Simulation summary

At the r²SCAN level, Ti2NH (space group P3m1) shows a magnetic moment of 0.00 μB/atom.
At the HSE level, V2Si2O7 (space group P-1) shows a computed bandgap energy of 3.24 eV.
According to r2SCAN+rVV10, stibnite-type Bi2S3 has a G of 19 GPa and an E-modulus of 49 GPa. In the lab, it shows a Young's modulus of 41.5 GPa.
At the r²SCAN level, MgHfO3 (space group R-3) shows a G of 82 GPa and an E-modulus of 211 GPa.
According to r2SCAN+rVV10, C2S4O6F4 (space group P21/c) has a volume per atom of 13.9 Å³ per atom.
At the r2SCAN+rVV10 level, CuC6N2H16Br4 (space group No. 2) shows a formation enthalpy of -0.30 eV/atom.
According to r²SCAN, the (10-1) surface of Ti3SnO8 (space group P2) has a γ_surf of 1.36 J/m2.
According to r2SCAN+rVV10, the (331) surface of LiZnP (space group F-43m) has a γ_surf of 0.82 J/m2.
According to r2SCAN+rVV10, Li2(BF4)F (space group No. 141) has a formation enthalpy of -3.17 eV/atom.
At the r²SCAN level, Co3Al intermetallic (space group No. 225) shows a magnetic moment of 1.22 μB/atom.
At the r²SCAN level, NiTiTeO6 (space group No. 102) shows a crystal density of 5.70 g/cm³, a signed distance to the hull of all other phases (positive above) of -27 meV atom⁻¹ and an energy of cohesion of 5.07 eV/atom.
At the r2SCAN+U level, Li5Fe7O12 (space group P2/m) shows a volume per atom of 9.3 Å³ per atom.
At the r2SCAN+U level, NaGdTiO4 (space group Pbcm) shows an E(lowest non-altermagnetic order) − E(lowest altermagnetic order) of -0.2 meV per magnetic atom.
At the DD-r2SCANH with spin-orbit coupling level, Cu3PSe4 (space group No. 31) shows a smallest vertical gap relative to the band gap Eg, both from DD-r2SCANH of 0.00 eV.
At the r²SCAN level, the (011) facet of tetragonal Heusler Mn2RhSn shows a γ_surf of 1.39 J/m2.
According to PBEsol+DMFT at 600 K with U = 3.9 eV and a fixed double counting, paramagnetic, Cr2B3 (space group Cmcm) (u: 3.9, double counting: fixed, bands: pbesol, kelvin: 600) has a band gap of the paramagnetic state from DMFT of 0.0 eV, a m*/m_band (DMFT) of 1.44, a Sommerfeld coefficient γ per formula unit from DMFT of 13.9 mJ/(mol K²), a max. long-lived local moment mz (DMFT, PM phase) of 0.54 μ_B and a largest single-axis instantaneous local moment from dynamical mean-field theory of 1.97 μ_B.
At the HSE level, cubic KAlO2 shows a computed smallest valence-to-conduction band separation at the same k-point of 4.56 eV.
According to r2SCAN+DMFT at 600 K, bismuth iridium oxide (Bi3Ir3O11) (space group No. 201) has a DMFT magnetic-ion character of the band-edge states (lesser of the two edge values, 0 if there is no gap or a broad band defines it) of 0.00 %.
At the r²SCAN level, hafnium titanium phosphide (HfTiP) (space group No. 62) shows a volume per atom of 16.1 Å³ per atom.
At the r²SCAN level, barite-type CaSO4 (space group No. 62) shows a crystal density of 3.20 g/cm³, a signed distance to the hull of all other phases (positive above) of 44 meV atom⁻¹ and an energy of cohesion of 5.08 eV/atom. Experimentally, CaSO4 (Cmcm) has a density of 2.96 g/cm³ (anhydrous) and a cohesive energy of 2887.8 kJ/mol (298 K, enthalpy of atomisation at 298.15 K).
According to r²SCAN, the (11-1) surface of RbCu2S3 (space group C2/m) (remark: may be polar) has a γ_surf of 0.15 J/m2.
At the r2SCAN+DMFT at 600 K with a fixed double counting, paramagnetic level, magnesium titanium nitride (MgTi3N4) (space group No. 65) shows a band gap of the paramagnetic state from DMFT of 0.0 eV, a m*/m_band (DMFT) of 1.20, a Sommerfeld coefficient γ per formula unit from DMFT of 6.4 mJ/(mol K²), a largest single-axis instantaneous local moment from dynamical mean-field theory of 1.41 μ_B and a max. long-lived local moment mz (DMFT, PM phase) of 0.10 μ_B.
According to AFQMC on cohesion (with the RPA's size correction), AlSbO3 (space group No. 148) has an E_coh (AFQMC) of 5.31 eV/atom and a proportion of the cohesion energy arising from correlation effects of 39 %.
According to r2SCAN+U, scandium chromium oxide (Sc2Cr2O7) (space group No. 12) has a formation enthalpy of -2.86 eV/atom.